When chalcopyrite ZnGeP2 is calculated with at 0 K, r2SCAN, the largest clamped Pockels coefficient r is 3.01 pm/V, the clamped n³r over the permittivity along the field in the best direction is 8.47 pm/V and the largest clamped n³r is 103.1 pm/V. When A15 PtV3 is calculated with r²SCAN, the largest atomic moment is 0.91 μB, the magnetisation is 0.00 T, the size of the spin polarisation at Fermi level is 0.00 % and the lead of parallel spins over the best other order is -36 meV per magnetic atom. When BaSb2O(BO3)2 in Pnma is calculated with r²SCAN (remark: without LO-TO splitting), the highest zone-center phonon frequency is 1446 cm-1. Experimentally, HfMo2 (phase not stated) has a density of 11.5 g/cm³ (approximate). We ran r²SCAN on HfMo2 in Fd-3m and found that its density is 11.43 g/cm³, its energy above competing phases is -117 meV/atom, its cohesive energy is 6.04 eV/atom and its states at Fermi level is 0.47 per eV per atom. In experiments on In4Te3 (Pnnm), the formation enthalpy is -235.5 kJ/mol, or -0.3487 eV/atom (powder, 298.15 K, bomb calorimetry of the reaction with Te to InTe). When In4Te3 in Pnnm is calculated with HSEsol, the formation energy is -0.35 eV/atom. We ran r²SCAN on the hexagonal CoFe3Nb2 (10-12) surface in P6_3/mmc, no. 194 and found that its surface energy is 2.74 J/m2. We ran r²SCAN on Ta2Fe3Ge in R-3m and found that its volume is 13.7 Å³/atom. We ran G₀W₀@r2SCAN, with spin-orbit coupling where it matters, at 300 K on cubic Sn3Zn2O8 in P4_332, no. 212 and found that its density-of-states mass of the holes by G0W0 is 12.79 mₑ. When trigonal Co4Fe3Ge2 in P-3m1, no. 164 (j: 0.3, double counting: fixed, bands: r2scan, kelvin: 600) is calculated with r2SCAN+DMFT at 600 K with J = 0.3 eV and a fixed double counting, the resistivity's change with a tenth of the assumed scattering rate is 21 % and the paramagnet's electronic thermal conductivity at 600 K by DMFT is 15.1 W/(m K). When monoclinic In2Ag2GeS6 in Cc, no. 9 is calculated with r²SCAN, the lattice thermal conductivity along a at 300 K by the Boltzmann equation in r2SCAN is 0.69 W/(m K), the lattice thermal conductivity along b at 300 K by the Boltzmann equation in r2SCAN is 0.53 W/(m K), the lattice thermal conductivity along c at 300 K by the Boltzmann equation in r2SCAN is 0.78 W/(m K), the free path beyond which half of the heat is carried at 300 K by the Boltzmann equation in r2SCAN is 49.4 nm, the mean lattice thermal conductivity with one isotope of each element at 300 K by the Boltzmann equation in r2SCAN is 0.65 W/(m K) and the share of the heat-carrying phonons' scattering that is by four-phonon collisions at 300 K by the Boltzmann equation in r2SCAN is 18.6 %. When the (10-14) surface of ZnSn(BO3)2 in R-3 is calculated with r²SCAN, the surface energy is 0.97 J/m2. We ran r²SCAN on cubic Cs2LiIrC6N6 in Fm-3m, no. 225 and found that its density is 3.35 g/cm³, its energy above competing phases is 14 meV/atom and its cohesive energy is 5.60 eV/atom. We ran perturbation theory (r2SCAN) on AgIn5Se8 in P-42m and found that its electronic permittivity, as AMSET was given it is 7.3. We ran r2SCAN, at 300 K with vibrations on cubic ZrY3O in Pm-3m, no. 221 and found that its volume at 300 K with vibrations by r2SCAN is 23.61 Å³ per atom. When orthorhombic SnAg2Tl2Te4 in Fmm2, no. 42 is calculated with r2SCAN's bands fitted to HSE06's (with spin-orbit coupling), the band gap of the bands used, in HSE06 with spin-orbit coupling is 0.77 eV. We ran linear response in PBEsol on YPt2In in P63/mmc and found that its electron-phonon coupling λ is 0.41.